We ran HSE06@PBE on BaNbAsO6 (P312) and found that its computed direct band gap is 3.783 eV.
When ZrGeSi2O8 (C2/m) (+2.4% biaxial strain in the (001) plane) is calculated with GLLB-SC, the computed direct band gap is 5.530 eV.
We ran hybrid DFT (HSE06) on ZrSnO3 (R3m) (-1% biaxial strain in the (0001) plane) and found that its computed direct band gap is 3.698 eV.
Measurements on BaZrS3 (Pnma) find a band gap of 1.78 eV (powder, diffuse reflectance). We ran HSE06@PBE on perovskite barium zirconium sulfide (Pnma) and found that its computed direct band gap is 2.115 eV.
When Ge3Si3N8 (C2) is calculated with PBE0@PBE, the computed direct band gap is 5.324 eV.
When InScO3 (P63/mmc) (+1.5% biaxial strain in the (0001) plane, other dimensions held) is calculated with rev-vdW-DF2, the computed direct band gap is 2.181 eV.
In experiments on Hf2SSe3 (alloy, P-3m1), the band gap is 1.35 eV (300 K, optical absorption edge). We ran GW (G0W0@PBE) on Hf2SSe3 (P3m1) and found that its computed direct band gap is 2.081 eV.
Experimentally, SiC (F-43m) has a smallest direct gap of 5.8 eV (3C, X5v-X1c critical point transition, assigned with band calculation, reflectivity). We ran GW (G0W0@LDA) on zincblende silicon carbide and found that its computed direct band gap is 5.681 eV.
When YScIn2N4 (P2/m) (+0.5% uniaxial strain along [100]) is calculated with revTPSS, the computed direct band gap is 2.146 eV.
When BaMg2Bi2 (P-3m1) (+2.4% uniaxial strain along [0001]) is calculated with GW (G0W0@LDA), the computed direct band gap is 1.094 eV.
When Al2YLaO6 (R32) (+1% biaxial strain in the (0001) plane) is calculated with GW (G0W0@PBEsol), the computed direct band gap is 7.036 eV.
Experiment gives AlAs (zincblende, F-43m) a smallest direct gap of 2.95 eV (300 K). When WZ aluminum arsenide is calculated with GW (G0W0@PBEsol), the computed direct band gap is 2.403 eV.